r²SCAN run on rock-salt zirconium mononitride finished: atomic volume = 12 Å3/atom [observed: volume = 11.99 Å³/atom (diffraction)]
MACE-MPA-0 (machine-learned potential) run on HfNb₃O₈ in Immm, under biaxial strain of +2.4% in the (010) plane finished: E(ε) − E(0) = 18.52 meV atom⁻¹, direction-averaged in-plane stress σ_ip (positive for tension) = 9.665 GPa
GGA-PBEsol run on Ir₂PtPdSi₄ in Pm, under biaxial strain of -2.4% in the (001) plane finished: average DOS within approximately ±0.2 eV of the Fermi level = 0.146 states/eV per atom, E(ε) − E(0) = 20.17 meV atom⁻¹, direction-averaged in-plane stress σ_ip (positive for tension) = -9.626 GPa
LDA run on Ga₂Se₂Te in R-3m (remark: doubtful: it includes the strain energy of another functional's geometry) finished: formation energy = -0.3 eV per atom
GGA-PBE run on L10 PdZn in P4/mmm finished: average DOS within approximately ±0.2 eV of the Fermi level = 0.219 states/eV per atom, average band velocity magnitude at E_F = 11.18 10⁵ m/s, modulus of rigidity (Hill average) = 50.60 GPa, polycrystalline Young's modulus (Hill) = 135.6 GPa, C11 = 215.4 GPa, C12 = 86.80 GPa
GGA-PBE run on HfZr₂TiO₈ in I-4 (remark: doubtful: it includes the strain energy of another functional's geometry) finished: formation energy = -3.3 eV per atom
MACE-MPA-0 (machine-learned potential) run on body-centered cubic silver orthophosphate finished: wavenumber of the lowest-lying optical phonon at the Brillouin zone centre (negative if imaginary) = -37.15 cm^-1
PET-MAD-S 1.6 (machine-learned potential) run on rock-salt hafnium mononitride, lattice parameters set to ScN values finished: modulus of rigidity (Hill average) = 139.3 GPa, polycrystalline Young's modulus (Hill) = 357.1 GPa, C11 = 626.7 GPa, C12 = 95.26 GPa, C44 = 87.66 GPa, Poisson's ratio ν_H in the Hill approximation = 0.281 [observed: unstrained HfN (Fm-3m): shear modulus = 141 GPa (isotropic average), C12 = 119 GPa (295 K, neutron scattering), C44 = 150 GPa (295 K, neutron scattering), Poisson's ratio = 0.28 (sound velocity); unstrained HfN (rock salt, Fm-3m): Young's modulus = 411 GPa, C11 = 679 GPa]
PET-MAD-S 1.6 (machine-learned potential) run on InGaPAs in P-4m2, +1.5% biaxial strain in the (001) plane, other dimensions held finished: E(ε) − E(0) = 4.714 meV atom⁻¹, direction-averaged in-plane stress σ_ip (positive for tension) = 2.018 GPa
GGA-PBE run on CuPS₂ in Amm2 finished: theoretical E_gap = 0.0 eV
PBE+U run on V₄TlO₈ in P1 finished: unit cell dimension a = 6.112 angstrom, lattice parameter b = 7.262 angstrom, length of lattice vector c = 7.381 angstrom
GGA-PBEsol run on calcium hexaboride in Pm-3m finished: modulus of rigidity (Hill average) = 84.16 GPa, polycrystalline Young's modulus (Hill) = 213.4 GPa, C11 = 440.4 GPa, C12 = 9.61 GPa, C44 = 39.40 GPa, Poisson's ratio ν_H in the Hill approximation = 0.268 [observed: Young's modulus = 451.11 GPa (293 K)]
r2SCAN+D3(BJ) run on ZrTiS₃Se in P3m1, strained +1.8% in shear between [1-100] and [0001] finished: average nearest-neighbor distance = 2.511 angstrom, minimum first-shell distance around Zr = 2.543 angstrom, longest Zr–X distance (X = first-shell neighbor) = 2.545 angstrom
PBE+U run on CuMnF₄ in Cmmm finished: maximum site-projected spin moment = 4.610 Bohr magnetons
MACE-MPA-0 (machine-learned potential) run on Mo2NiCo in P3m1 (remark: without LO-TO splitting) finished: highest phonon wavenumber at q = 0 (without LO–TO splitting) = 202 cm^-1
GGA-PBEsol run on zinc sulphide in P6₃mc, under biaxial strain of +1% in the (0001) plane finished: hole effective mass (harmonic mean over directions) = 0.360 m₀, E(ε) − E(0) = 1.617 meV atom⁻¹, direction-averaged in-plane stress σ_ip (positive for tension) = 1.550 GPa [observed: unstrained ZnS (phase not stated): hole mass = 0.58 m_e]